NaSb5O8 (P-1): calculated and measured properties

Volume: calculated: HSE06 17.98 Å³/atom; r2SCAN 17.31 Å³/atom | measured: 16.66 Å³/atom (diffraction)
Density: calculated: r2SCAN 5.21 g/cm³; HSE06 5.01 g/cm³ | measured: 5.36 g/cm³